Calculated properties

When Pt2Si3 (space group No. 194) ((0001) plane strained biaxially by -2.25%, remaining dimensions unchanged) is calculated with DFT-PBE, the density of states within about 0.2 eV of the Fermi level is 0.288 states/eV per atom, the energy relative to the unstrained cell is 19.86 meV/atom and the mean in-plane stress, positive in tension is -9.222 GPa.
When AlC2 (space group No. 191) (cell parameters taken from AlB2) is calculated with vdW-DF-C09, the density of states within about 0.2 eV of the Fermi level is 0.430 states/eV per atom and the mean Fermi velocity is 8.345 10⁵ m/s.
We ran r2SCAN+rVV10 on Sn2SiGe3 (space group No. 156) (remark: doubtful) and found that its density of states within about 0.2 eV of the Fermi level is 0.026 states/eV per atom.
When NbTi3Si4 (space group No. 47) is calculated with DFT-PBEsol, the density of states within about 0.2 eV of the Fermi level is 0.581 states/eV per atom, the shear modulus (Hill average) is 44.93 GPa and the Young's modulus (Hill average) is 122.5 GPa.
Measurements on Nb (Im-3m) find a C11 of 246.5 GPa (bcc, single crystal, 300 K), a C12 of 134 GPa (single crystal, 300 K) and a C44 of 28.4 GPa (bcc). When bcc niobium is calculated with SCAN, the density of states within about 0.2 eV of the Fermi level is 1.487 states/eV per atom, the mean Fermi velocity is 5.729 10⁵ m/s, the elastic constant C11 is 253.8 GPa, the elastic constant C12 is 140.1 GPa and the elastic constant C44 is -0.32 GPa.
We ran DFT-PBE on TaNbB2 (space group No. 38) and found that its density of states within about 0.2 eV of the Fermi level is 0.232 states/eV per atom.
We ran DFT-r2SCAN on lanthanum platinum borocarbide (space group No. 139) and found that its density of states within about 0.2 eV of the Fermi level is 0.350 states/eV per atom.
We ran DFT (LDA) on TaTi3Si4 (space group No. 47) (biaxial ε_∥ = +1.2%, (100) plane) and found that its density of states within about 0.2 eV of the Fermi level is 0.574 states/eV per atom, its energy relative to the unstrained cell is 2.585 meV/atom and its mean in-plane stress, positive in tension is 2.709 GPa.
We ran PW91 on fluorite-type cobalt disilicide ((001) plane strained biaxially by +2%, remaining dimensions unchanged) and found that its density of states within about 0.2 eV of the Fermi level is 0.378 states/eV per atom, its mean Fermi velocity is 6.974 10⁵ m/s, its energy relative to the unstrained cell is 11.75 meV/atom and its mean in-plane stress, positive in tension is 6.751 GPa.
We ran DFT-PBE on AuGaAlP3 (space group No. 156) and found that its density of states within about 0.2 eV of the Fermi level is 0.337 states/eV per atom.
We ran PBE+rVV10L on TaVCN (space group No. 25) and found that its density of states within about 0.2 eV of the Fermi level is 0.672 states/eV per atom.
In the lab, Sr2Fe2OS2F2 (I4/mmm) shows an ordered moment of 3.3 μB (for Fe, 12 K, neutron powder diffraction). When Sr2Fe2OS2F2 (space group No. 139) (FM spin arrangement) is calculated with DFT-PBE, the density of states within about 0.2 eV of the Fermi level is 0.359 states/eV per atom and the largest spin moment on one atom is 3.221 μB.
When Sr2NbTiO6 (space group P4/mmm) (+4.5% biaxial strain in the (001) plane) is calculated with DFT-PBE, the density of states within about 0.2 eV of the Fermi level is 0.234 states/eV per atom.
When RuPdNi2Ge4 (space group No. 6) (biaxial ε_∥ = +0.75%, (100) plane) is calculated with DFT-PBE, the density of states within about 0.2 eV of the Fermi level is 0.383 states/eV per atom, the energy relative to the unstrained cell is 0.660 meV/atom and the mean in-plane stress, positive in tension is 0.953 GPa.
We ran WC on BaSrRu2O6 (space group No. 44) (biaxial ε_∥ = -2%, (001) plane) and found that its density of states within about 0.2 eV of the Fermi level is 0.564 states/eV per atom, its spin polarisation near the Fermi level is -0.50 % and its largest spin moment on one atom is 0.986 μB.
Measurements on FeI2 (P-3m1) find an ordered moment of 3.7 μB (for Fe). We ran DFT-PBE on FeI2 (space group P-3m1) and found that its density of states within about 0.2 eV of the Fermi level is 1.007 states/eV per atom, its mean Fermi velocity is 1.112 10⁵ m/s, its spin polarisation near the Fermi level is -99.32 % and its largest spin moment on one atom is 3.400 μB.
We ran PBE+SOC on B2 RuSc and found that its density of states within about 0.2 eV of the Fermi level is 0.905 states/eV per atom and its mean Fermi velocity is 5.125 10⁵ m/s.
When IrCo2Ga3 (space group No. 123) is calculated with DFT-PBE, the density of states within about 0.2 eV of the Fermi level is 0.389 states/eV per atom, the spin polarisation near the Fermi level is 30.39 % and the largest spin moment on one atom is 0.347 μB.
We ran DFT-r2SCAN on WCo3PtNi3 (space group No. 115) (uniaxially strained by -2% along [110]) and found that its density of states within about 0.2 eV of the Fermi level is 0.820 states/eV per atom, its spin polarisation near the Fermi level is -34.49 %, its largest spin moment on one atom is 1.620 μB, its energy relative to the unstrained cell is 4.205 meV/atom and its uniaxial stress, positive in tension is -5.296 GPa.
When Sn4C3Ge (space group No. 156) is calculated with DFT (LDA), the density of states within about 0.2 eV of the Fermi level is 0.228 states/eV per atom.
We ran LDA (VWN) on BaWO3 (space group No. 221) and found that its density of states within about 0.2 eV of the Fermi level is 0.340 states/eV per atom.
When Y4PSe3 (space group No. 221) (cell parameters taken from Y4PS3) is calculated with DFT-PBE (remark: doubtful), the density of states within about 0.2 eV of the Fermi level is 0.361 states/eV per atom.
We ran DFT-PBEsol on CoPd3GeSi3 (space group No. 6) (at 8 GPa) and found that its density of states within about 0.2 eV of the Fermi level is 0.285 states/eV per atom.
We ran SCAN on RuSn2 (space group No. 140) (at 20 GPa) and found that its density of states within about 0.2 eV of the Fermi level is 0.521 states/eV per atom.
We ran DFT-PBEsol on Y3ScCu4 (space group No. 229) (biaxial ε_∥ = +1.5%, (001) plane) and found that its density of states within about 0.2 eV of the Fermi level is 0.668 states/eV per atom.
When tungsten (space group No. 229) is calculated with PW91, the density of states within about 0.2 eV of the Fermi level is 0.455 states/eV per atom and the mean Fermi velocity is 8.009 10⁵ m/s.
When Au2SiP2 (space group No. 63) (at 4.5 GPa) is calculated with r2SCAN+SOC, the density of states within about 0.2 eV of the Fermi level is 0.311 states/eV per atom.
We ran DFT (LDA) on HfSnS4 (space group No. 65) (biaxial ε_∥ = -2%, (001) plane) (remark: doubtful) and found that its density of states within about 0.2 eV of the Fermi level is 0.143 states/eV per atom.
We ran DFT-PBEsol on Ca2Cd6SiGe (space group No. 99) ([001] axis strained by -2.4%, remaining dimensions unchanged) (remark: doubtful) and found that its density of states within about 0.2 eV of the Fermi level is 0.329 states/eV per atom and its energy relative to the unstrained cell is 4.240 meV/atom.
We ran DFT-r2SCAN on CaAl2PbO6 (space group No. 123) (at 1.5 GPa) and found that its density of states within about 0.2 eV of the Fermi level is 0.528 states/eV per atom.
We ran DFT-r2SCAN on Ag2Bi (space group R-3m) and found that its density of states within about 0.2 eV of the Fermi level is 0.278 states/eV per atom and its mean Fermi velocity is 11.59 10⁵ m/s.
We ran RPBE on WMoSi4 (space group No. 12) (uniaxially strained by -2% along [100]) (remark: doubtful: the average over energy may be far from the value at the Fermi level itself, and can even change the other way) and found that its density of states within about 0.2 eV of the Fermi level is 0.078 states/eV per atom.